| Crystal | Symmetry | System | Functional | Remark | Result | experiment |
|---|---|---|---|---|---|---|
| rock-salt hafnium(IV) carbide | - | biaxial ε_∥ = -0.5%, (110) plane | DFT-PBEsol | - | mass density 13.04 g/cm3; average nearest-neighbor distance 2.292 Å; distance from carbon to the closest atom in its first coordination shell 2.292 Å; largest C–ligand distance in the first coordination shell 2.301 Å; strain perpendicular to the (110) plane 0.258 % | unstrained HfC (face-centred cubic, Fm-3m): density 12.7 g/cm³ (theoretical density) |
| InAuAgSn | P3m1 | - | DFT-PBEsol | without LO-TO splitting | highest Γ-point phonon frequency 171 cm^-1 | - |
| CuPtIrRu | No. 156 | - | DFT-PBEsol | - | second-order elastic constant C13 176.5 GPa; second-order elastic constant C33 421.8 GPa; second-order elastic constant C44 67.52 GPa; directionally averaged bare plasma frequency 6.268 eV; bare in-plane plasma frequency ω_p,ab 6.929 eV; unscreened plasma frequency along c 4.673 eV | - |
| hexagonal close-packed zinc metal | - | under 4 GPa pressure | DFT-PBEsol | - | near-Fermi-level density of states (DOS, window half-width ≈ 0.2 eV) 0.188 states/eV per atom; ⟨v_F⟩ 14.62 10⁵ m/s | - |
| WGeC2 | No. 160 | - | DFT-PBEsol | - | θ_D^el 448.4 K | - |
| CsCl-type TlY | No. 221 | - | DFT-PBEsol | - | lattice parameter along the a axis 3.736 Å; mass density 9.338 g/cm3; average nearest-neighbor distance 3.236 Å; average distance between Tl and its 8 nearest neighbours 3.236 Å | a = 3.751 Å (CsCl type, 298 K) |
| AlTi2B6 | No. 166 | - | DFT (LDA) | - | E_f -0.8 eV per atom | - |
| rock-salt scandium monosulphide | No. 225 | +2.4% uniaxial deformation along [001] | DFT-PBEsol | - | average volume per atom 17 Å3/atom | unstrained ScS (Fm-3m): volume 17.23 Å³/atom (diffraction) |
| fluorite cadmium difluoride | No. 225 | -2% uniaxial deformation along [001] | DFT-PBEsol | without LO-TO splitting | highest Γ-point phonon frequency 327 cm^-1 | unstrained CdF2 (Fm-3m): highest zone-centre phonon 315 cm⁻¹ (300 K, Raman scattering) |
| PtIr | No. 187 | - | BLYP | - | theoretical band gap 0.0 eV | - |
| Ag3Ni | No. 187 | - | DFT-PBEsol | - | near-Fermi-level density of states (DOS, window half-width ≈ 0.2 eV) 0.585 states/eV per atom; ⟨v_F⟩ 5.246 10⁵ m/s; Voigt–Reuss–Hill shear modulus 44.93 GPa; isotropic Young's modulus in the Voigt–Reuss–Hill (VRH) scheme 121.5 GPa; second-order elastic constant C11 216.1 GPa; second-order elastic constant C12 118.0 GPa | - |
| YSeH | No. 187 | +2.4% uniaxial deformation along [11-20] | MACE-MPA-0+D3(BJ) (machine-learned potential) | - | energy difference ΔE with respect to the unstrained lattice 4.587 meV atom⁻¹; uniaxial stress σ (positive in tension) 3.674 GPa | - |
| Na2Te | Fm-3m | - | DFT-PBEsol | - | electron band mass 0.21 m_0 | - |
| sphalerite (zinc monosulfide) | - | - | DFT-PBEsol | - | lattice parameter along the a axis 5.359 Å; mass density 4.206 g/cm3; average nearest-neighbor distance 2.320 Å; shortest distance between zinc and a neighbouring atom 2.320 Å | a = 5.411 Å (zincblende, 298 K), density 4080 kg/m³ (polycrystal, standard CVD) |
| NaNCSe | R3m | - | DFT-r2SCAN | - | average volume per atom 22 Å3/atom | - |
| Rh2AlZn | P4/mmm | - | DFT-PBEsol | - | average volume per atom 13 Å3/atom | - |